Simulation summary

Crystal & Symmetry & Case & Functional & Remark & Result & experiment \\
\hline
NiPdSi4 & P4/mmm, tetragonal & - & PET-OMAD-S (machine-learned potential) & - & average volume per atom 14.5 Å³ per atom & - \\
SrZrSO6 & P312 & +3.6% shear strain between [11-20] and [0001] & DFT (r2SCAN) & without LO-TO splitting & top zone-centre optical mode 754 cm^-1 & - \\
Ga3Al4P6Sb & R3m, rhombohedral & - & DFT (r2SCAN) & - & calculated energy gap 0.18 eV & - \\
HfZrTiTeS5 & P1, triclinic & - & PBEsol+DMFT & - & maximum dynamically screened moment of a d shell in the paramagnetic state 0.014 Bohr magnetons; largest instantaneous d-shell magnetic moment 1.442 Bohr magnetons & - \\
BaB2PbO6 & R-3, rhombohedral & +2% biaxial strain in the (10-10) plane & DFT (r2SCAN) & - & static ε_r 12.6 & - \\
Be2SnGeP4 & I-4 & -1.5% biaxial strain in the (001) plane & hybrid DFT (HSE06) & - & lowest optical phonon frequency at Γ (imaginary shown as negative) 121.2 cm^-1 & - \\
KRbAl2O4 & I-4, tetragonal & - & DFT (LDA) & - & calculated energy gap 3.82 eV & - \\
NiZrO3 & R-3, rhombohedral & - & PBEsol+SOC & - & net magnetic moment μ 0.40 Bohr magnetons per atom & - \\
Cd2Mg2SeTe3 & Pmm2 & - & PET-OMat-S (machine-learned potential) & - & lowest optical phonon frequency at Γ (imaginary shown as negative) 34.07 cm^-1; Tr(κ_L)/3 at room temperature 4.361 W m-1 K-1; isotopically pure lattice thermal conductivity κ_pure at room temperature, averaged over x, y and z 4.455 W m-1 K-1 & - \\
PbTe & P63/mmc & +1.2% biaxial strain in the (11-20) plane & DFT (r2SCAN) & without LO-TO splitting & top zone-centre optical mode 106 cm^-1 & unstrained PbTe (rock salt, Fm-3m): highest zone-centre phonon = 18 cm⁻¹ (5 K, optical spectroscopy) \\
YMoO3 & Pnma, orthorhombic & +2.4% uniaxial strain along [001], other dimensions held & DFT (r2SCAN) & not the ground state & calculated energy gap 0.69 eV & - \\
Sc3GeSe2 & Immm, orthorhombic & +3% uniaxial strain along [100], other dimensions held & hybrid DFT (HSE06) & - & calculated energy gap 0.00 eV & - \\